hybrid DFT (HSE06) predicts that CdAlSbTe (space group R3m) (no spin) has a computed direct gap Eg^dir of 1.62 eV and a D_calc of 5.03 g/cm³.

DFT (r2SCAN) predicts that CoFe2S3 (space group Pmmn) has a modulus of elasticity in shear of 18 GPa and an elastic modulus of 42 GPa.

hybrid DFT (HSE06) predicts that LiIn2GaF6 (space group Fm-3m) has a computed direct gap Eg^dir of 3.80 eV.

hybrid DFT (HSE06) gives Be2BAsSe2 (space group Cmc21) an average volume per atom of 16 Å3/atom.

r2SCAN+rVV10 gives HfBeSi (space group P63/mmc) a computed band gap Eg of 0.0 eV.

r2SCAN+rVV10 predicts that TeSeO4 (space group P42/m) has an average volume per atom of 15 Å3/atom. Measurements on TeSeO4 (P1) find a volume of 15.14 Å³/atom (diffraction).

r2SCAN+U gives Pt2TiO6 (space group Pmn21) a modulus of elasticity in shear of 104 GPa and an elastic modulus of 273 GPa.

hybrid DFT (HSE06) predicts that HgSb2S4 (space group C2/m) (carriers: electrons) has a smallest HSE06-calculated vertical energy difference between the electron band and the next band near the CB edge of 0.42 eV, a minimum direct CB1–CB2 splitting near the CBM (HSE06, up to 5 eV) of 0.42 eV and a mean intralayer effective mass of electrons with the HSE06 hybrid functional of 0.44 m0.

DFT (r2SCAN) predicts that beta-trilithium tantalate has a phononic thermal conductivity κph parallel to the crystallographic a axis at room temperature from the BTE at the r2SCAN level of 2.88 W/m·K, a b-axis lattice thermal conductivity at room temperature from the Boltzmann transport equation with r2SCAN of 2.89 W/m·K, a lattice thermal conductivity κL in the c direction at room temperature from the phonon BTE with the r2SCAN functional of 3.07 W/m·K, a phonon mean free path at which the normalized cumulative κL reaches 0.5 (BTE with r2SCAN, T = 300 K) of 28.3 nm, a Tr(κL)/3 of the isotopically pure material at room temperature (BTE, r2SCAN functional) of 2.96 W/m·K and a 4-phonon to total scattering rate ratio τ_4ph⁻¹/τ_tot⁻¹ for heat-carrying modes at room temperature (r2SCAN) of 7 %.

DFT (r2SCAN) predicts that RbMoSbO6 (space group P41) (temperature: 300) has a maximum directional lattice thermal conductivity at room temperature from the Boltzmann transport equation with r2SCAN of 1.61 W/m·K, a Tr(κL)/3 of the isotopically pure material at room temperature (BTE, r2SCAN functional) of 1.48 W/m·K, a four-phonon scattering fraction for heat-carrying modes at room temperature from the Boltzmann transport equation with r2SCAN of 10.0 %, a phonon mean free path at which the normalized cumulative κL reaches 0.5 (BTE with r2SCAN, T = 300 K) of 3.1 nm, a phononic thermal conductivity κph parallel to the crystallographic a axis at room temperature from the BTE at the r2SCAN level of 1.36 W/m·K and a b-axis lattice thermal conductivity at room temperature from the Boltzmann transport equation with r2SCAN of 1.36 W/m·K.

DFT (r2SCAN) predicts that a (011)-oriented Mn4GeSi3 surface (space group Pm) has a surface energy per unit area of 1.4 J m⁻².

phonons at Γ and the response to a field (r2SCAN+rVV10) gives Ag2ZnGeTe4 (space group I-4) (temperature: 300, bands: hse06, carriers: electrons, doping: 19) a static dielectric constant εs (AMSET input) of 13.7 and an effective polar optical phonon energy of 19 meV.

r2SCAN+U predicts that Nd3Ni2TaO9 (space group P21/c) has a modulus of elasticity in shear of 73 GPa and an elastic modulus of 192 GPa.

DFT (r2SCAN) gives ScHfN2 (space group Pmmn) a magnetization M of 0.0 Bohr magnetons per atom.

DFT (r2SCAN) predicts that FeAlN2 (space group P-4m2) has a largest atom-resolved magnetic moment of 3.26 μB, a magnetization of 0.00 T and an energy advantage of parallel spin alignment over the best alternative arrangement of -678 meV per magnetic atom.

DFT (r2SCAN) gives MnNb3Se6 (space group P6322) a largest atom-resolved magnetic moment of 4.22 μB, a magnetization of 0.24 T, an abs(P(EF)) of 44 % and an energy advantage of parallel spin alignment over the best alternative arrangement of 6 meV per magnetic atom.

DFT (r2SCAN) predicts that a (331)-oriented LiAlGe surface (space group F-43m) (remark: may be polar) has a surface energy per unit area of 0.9 J m⁻².

r2SCAN, with independent particles predicts that LaThSbS (space group R3m) has a k (film, λ = 193 nm) of 1.86 and a Re(ñ) of the film at 193 nm of 2.09.

DFT (r2SCAN) predicts that Rb2ZnAlAs2Br (space group Cmme) has a maximum directional lattice thermal conductivity at room temperature from the Boltzmann transport equation with r2SCAN of 1.58 W/m·K.

DFT (r2SCAN) gives the (20-1) surface of InGa4Al5Sb8As2 (space group P2) a surface energy per unit area of 0.6 J m⁻².

DFT (r2SCAN) predicts that lithium monosilicide (space group I41/a) has a D_calc of 1.87 g/cm³, an atomization energy per atom of 3.33 eV atom⁻¹ and a DOS(EF) of 0.007 per eV per atom. Experimentally, it has a density of 1.852 g/cm³.

DFT (r2SCAN) predicts that a (10-10)-oriented Sr4Re6O19 surface (space group P-3m1) has a WF of 3.8 eV.

DFT (r2SCAN) gives ScIn3S6 (space group P-31c) a magnetization M of 0.0 Bohr magnetons per atom.

r2SCAN+rVV10 gives Ba4AgHgSiSb (space group P4/mmm) an average volume per atom of 34 Å3/atom.